DFT results

Crystal & Symmetry & System & Theory & Result & experiment \\
\hline
LiCuFe₂S₄ & P-1 & - & DFT-r2SCAN & computed least direct gap 0.97 eV & - \\
KNa₂P & Fm-3m & - & DFT-HSE06 & computed least direct gap 1.77 eV & - \\
CsPaI₆ & I4₁ & - & DFT-PBE & computed band gap 1.55 eV & - \\
Ir₂Zn₃Sn & Cmcm & - & DFT-r2SCAN & volume 17.7 Å³/atom & - \\
K4ZnAs2 & R-3m & - & DFT-r2SCAN & magnetic moment 0.00 μB/atom & - \\
CdSe & Fm-3m & - & DFT-r2SCAN & bulk modulus 70 GPa & bulk modulus = 74 GPa (6-coordinate, high-pressure phase) \\
Li₂GeTeO₆ & R3 & - & DFT-HSE06 & computed least direct gap 5.47 eV & band gap = 4.65 eV (powder, diffuse reflectance) \\
Na2CaPbO4 & C2/m & - & DFT-r2SCAN & formation energy -1.91 eV/atom & - \\
HfTa3O6 & R-3 & - & DFT-PBE & density 9.56 g/cm³; energy above competing phases -6 meV/atom; cohesive energy 7.59 eV/atom & - \\
ZnBeS₂ & I-42d & - & DFT-PBE & formation energy -0.86 eV/atom & - \\
ThMgAl & I4/mmm & non-spin-polarized & DFT-r2SCAN & volume 25.2 Å³/atom & - \\
WTeSe & P6₃mc & - & r2SCAN+rVV10 & density 9.40 g/cm³; energy above competing phases 44 meV/atom; cohesive energy 4.85 eV/atom & - \\
Cs2NaCl & I41/amd & - & r2SCAN+rVV10 & density 2.30 g/cm³; cohesive energy 1.99 eV/atom & - \\
BiCuTeBr₂ & Pnma & - & HSEsol & formation energy -0.49 eV/atom & - \\
CoTi₂Se₄ & C2/m & - & DFT-r2SCAN & density 5.88 g/cm³; energy above competing phases 25 meV/atom; cohesive energy 4.55 eV/atom; states at Fermi level 0.46 per eV per atom & - \\
Cs₄Au₃Br & Im-3m & - & DFT-PBE & volume 42.1 Å³/atom & - \\